ZnSiN2 (R3m) (+2.25% shear strain between [1-100] and [0001]) was studied in PBEsol on HSE06 bands + SOC, where its electron mobility at 300 K (mean over directions) equals 757.9 cm²/(V s) and its hole mobility at 300 K (mean over directions) equals 47.66 cm²/(V s).
AgK<sub>2</sub>Sb (Cmcm) was studied in r2SCAN, where its volume equals 34 Å³/atom. When AgK2Sb (C2221) is measured, the volume is 33.97 Å³/atom (diffraction).
Within r2SCAN, Sc<sub>3</sub>In<sub>2</sub>P<sub>3</sub>N<sub>2</sub> (C2/m) is found to have a density of 4.698 g/cm³, a mean distance to the nearest neighbour of 2.373 Å, a lattice constant a of 12.03 Å, a lattice constant b of 3.414 Å, a lattice constant c of 9.227 Å and a β of the conventional cell of 115.1 °.
Within MVS, CoFeMn<sub>2</sub>Y<sub>2</sub>Ge<sub>4</sub> (C222) is found to have a density of states within about 0.2 eV of the Fermi level of 0.546 states/eV per atom, a spin polarisation near the Fermi level of -48.19 % and a largest spin moment on one atom of 3.647 μB.
IrCuAl6 (P4/mmm) was studied in PBEsol, where its bulk modulus equals 132 GPa.
Within HSE06, CdZnBeS<sub>2</sub>Se (P2<sub>1</sub>) is found to have an electron effective mass of 0.22 m_e.
Within r2SCAN+rVV10, ZnLiSbO<sub>4</sub> (I-4) (remark: doubtful: it includes the strain energy of another functional's geometry) is found to have a formation energy of -1.7 eV/atom.
FeSi-type RuSi (P2<sub>1</sub>3) ((001) biaxial strain, ε = +1.5%) was studied in HSE12s, where its theoretical smallest direct gap equals 0.795 eV. Experimentally, unstrained RuSi (P213) has a band gap of 0.26 eV (electrical transport).
Within PBEsol, SrThI6 (R-3) is found to have an elastic constant C33 of 18.43 GPa, an elastic constant C44 of 7.87 GPa, a Poisson's ratio (Hill average) of 0.286, a longitudinal speed of sound in a polycrystal of 1.944 km/s, a transverse speed of sound in a polycrystal of 1.064 km/s and an elastic Debye temperature of 99.36 K.
Within LDA, Zr2Ti2Ru (R-3m) (remark: doubtful: it includes the strain energy of another functional's geometry) is found to have a formation energy of -0.3 eV/atom.
ScLi<sub>2</sub>NaP<sub>2</sub> (P-3m1) was studied in HSE06, where its theoretical smallest direct gap equals 1.834 eV.
Within r2SCAN+D3(BJ), BiSbSe<sub>2</sub>Te (P2<sub>1</sub>/m) (under an applied pressure of 2 GPa) is found to have a lowest optical phonon at the zone centre (negative if imaginary) of 40.59 cm⁻¹.
Hg2SeTe (Pmn21) was studied in r2SCAN (remark: without LO-TO splitting), where its highest zone-center phonon equals 162 cm-1.
Cr<sub>4</sub>MnCaSe<sub>8</sub> (F-43m) was studied in PBEsol+DMFT, where its largest lasting moment of a d shell in the paramagnet equals 4.796 μB and its largest instantaneous moment of a d shell equals 4.818 μB.
Within r2SCAN, TaCo2P2 (P-3m1) (on the lattice of ZrCo2P2) is found to have a density of states within about 0.2 eV of the Fermi level of 0.550 states/eV per atom, a Drude plasma energy (mean over directions) of 3.919 eV, a Drude plasma energy (in the basal plane) of 3.683 eV, a Drude plasma energy (along c) of 4.354 eV, a resistivity times mean free path, ρλ (mean over directions) of 13.53 10⁻¹⁶ Ω m² and a resistivity times mean free path, ρλ (in the basal plane) of 14.75 10⁻¹⁶ Ω m².
Sc<sub>2</sub>TeSe (P-6m2) was studied in r2SCAN, where its formation energy equals -1.6 eV/atom.